DFT-HSE06 predicts that ordered SrSe₀.₂₅Te₀.₇₅ (space group Cmmm, orthorhombic) (remark: doubtful) has a conduction-band effective mass of 0.35 m₀. DFT-HSE06 predicts that Nb8CuNi3Al12 (space group R-3m) has a density of states within about 0.4 eV of the Fermi energy of 0.352 states/eV per atom. MACE-MPA-0 (machine-learned potential) predicts that orthorhombic perovskite magnesium metagermanate has an incompressibility of 189 GPa. Experiment gives MgGeO3 (Pnma) a bulk modulus of 229 GPa (perovskite). BEEF-vdW predicts that CoIr₃Ge₂ (space group P6̄m2, hexagonal) has a cell volume per atom of 14.1 A^3/atom. mBEEF gives Co₈InSiAl₆ (space group Fmmm, orthorhombic) (no spin) a density of states within about 0.4 eV of the Fermi energy of 0.566 states/eV per atom. r2SCAN+rVV10 predicts that ScAg₅As (space group P4/mmm, tetragonal) has a density of states within about 0.2 eV of the Fermi energy of 0.510 states/eV per atom. N12 predicts that InSnCrF6 (space group P3) has a total magnetic moment per atom of 0.33 μB per atom. DFT-HSE06 predicts that Ba3GeSe4 (space group P4/mmm) has a calculated Eg of 1.76 eV. DFT-PBEsol predicts that MoW6 (space group C2/m) (at 12 GPa) has a cell volume per atom of 15.1 A^3/atom. DFT (LDA) gives SnPbAs₂ (space group R3m, rhombohedral) a density of states within about 0.2 eV of the Fermi energy of 0.479 states/eV per atom and a mean magnitude of the group velocity on the Fermi surface of 7.621 10⁵ m/s. DFT-r2SCAN predicts that LaGaSbBi (space group C222₁, orthorhombic) has a cell volume per atom of 29.1 A^3/atom. PET-OMAD-S (machine-learned potential) gives Cu₅AuAg₂In₆Sn₂ (space group Fmm2, orthorhombic) (+1.2% biaxial strain in the (010) plane) a strain energy per atom of 1.367 meV per atom and a half-trace of the in-plane stress tensor (compression negative) of 0.927 GPa. DFT-HSE06 predicts that CaFeIrGe₂ (space group I4̄m2, tetragonal) (+0.75% biaxial strain in the (100) plane) has a calculated Eg of 0.00 eV. DFT-PBEsol gives Cs4Au2SbP (space group Amm2) a reciprocal of the direction-averaged inverse hole effective mass of 0.860 m₀, a modulus of rigidity (Hill average) of 5.40 GPa, a modulus of elasticity (Hill average) of 14.65 GPa, a Poisson's ratio νH in the Hill approximation of 0.356 and an aggregate compressional wave velocity VP of 2.003 km/s. PET-OMat-S (machine-learned potential) gives Co₅Si (space group P6̄2m, hexagonal) a cell volume per atom of 10.7 A^3/atom. MACE-MPA-0 (machine-learned potential) predicts that HfCuGeSi (space group P4/nmm) (remark: without LO-TO splitting) has a highest-frequency Γ mode without LO–TO splitting of 313 cm-1. HSE06+D3 predicts that C₄H₁₂Si (space group Pnma, orthorhombic) (at 6 GPa) has a lattice constant a of 11.70 angstrom, a b-axis length of 7.028 angstrom, a lattice parameter c of 5.654 angstrom, a mass density of 1.261 g/cm^3, a mean nearest-neighbor separation of 1.130 angstrom and a distance from carbon to the closest atom in its first coordination shell of 1.083 angstrom. Experiment gives C4H12Si (Pnma) a = 13.131, b = 8.198, c = 6.329 Å (single crystal, 100 K, single-crystal X-ray diffraction, on the paper's own axes). SCAN predicts that ordered In₃P₀.₅Sb₁.₅Bi (space group Cm, monoclinic) has a density of states within about 0.4 eV of the Fermi energy of 0.090 states/eV per atom. DFT-r2SCAN gives Pb7S2SeTe4 (space group R3m) (remark: doubtful) a conduction-band effective mass of 0.21 m₀. DFT-PBEsol predicts that KCrF₆ (space group R3̄, rhombohedral) (spins up-up-down) has a density of states within about 0.4 eV of the Fermi energy of 0.519 states/eV per atom, a spin polarization P close to the Fermi level of 32.44 %, a maximum site-projected spin moment of 0.813 μ_B and a relative energy (ferromagnetic start = 0) of 19.23 meV per Cr atom. B1WC predicts that InB₃N₄ (space group Amm2, orthorhombic) (+1.5% biaxial strain in the (010) plane) has a calculated Eg of 1.99 eV. DFT-PBEsol predicts that Ru2CoPt4Cu (space group P4/mmm) (-0.5% biaxial strain in the (001) plane) has a half-trace of the in-plane stress tensor (compression negative) of -2.039 GPa. PBEsol+DMFT gives Rh₂Al₃ (space group P3̄m1, trigonal) a largest long-lived d-shell local moment in the paramagnetic state of 0.053 μ_B, a maximum instantaneous local moment of a d shell of 1.095 μ_B and a m*/m_band of 1.044. DFT-HSE06 predicts that CdRh₂Se₄ (space group C2/m, monoclinic) has a calculated minimum direct band gap of 0.716 eV. PBEsol+SOC predicts that Co₂AuSn (space group P4/mmm, tetragonal) (+1% biaxial strain in the (100) plane) has a density of states within about 0.2 eV of the Fermi energy of 0.838 states/eV per atom, a maximum site-projected spin moment of 0.660 μ_B and a largest orbital moment magnitude on any atom of 0.029 μ_B. HISS gives C₂As₂F₁₂N₂Te₄ (space group P2₁/c, monoclinic) (at 1 GPa) a calculated Eg of 2.11 eV. DFT-PBEsol gives Ti₂Cu₇ (space group Fmmm, orthorhombic) a min. optical phonon freq. at Γ (imag. as negative) of 75.57 cm-1. DFT-PBEsol gives cinnabar cadmium(II) telluride (space group P3₁21, trigonal) (+3.6% shear strain between [11-20] and [0001]) an absorption edge at α = 10 μm⁻¹ of 2.065 eV, an optical reflectance for 589 nm light of 43.53 %, an index of refraction at 589 nm of 4.808, an index of refraction at 193 nm of 1.082 and an extinction coefficient at 193 nm of 1.964. In the lab, unstrained CdTe (F-43m) shows a refractive index of 2.67 (at 2000 nm). DFT-PBEsol gives MnFe₅PtCo (space group Amm2, orthorhombic) a density of states within about 0.2 eV of the Fermi energy of 0.789 states/eV per atom, a spin polarization P close to the Fermi level of 8.11 % and a maximum site-projected spin moment of 2.860 μ_B. r2SCANh gives ordered Mg₀.₂₅Hg₀.₇₅S₀.₆₂₅Se₀.₃₇₅ (space group P3m1, trigonal) a calculated minimum direct band gap of 0.394 eV. DFT-HSE06 predicts that ordered TiIn₀.₈Ga₀.₂ (space group P4/mmm, tetragonal) (+3% uniaxial strain along [110]) has a density of states within about 0.2 eV of the Fermi energy of 0.385 states/eV per atom. DFT-r2SCAN predicts that ZrNb3Ru (space group R3m) has a density of states within about 0.2 eV of the Fermi energy of 0.905 states/eV per atom.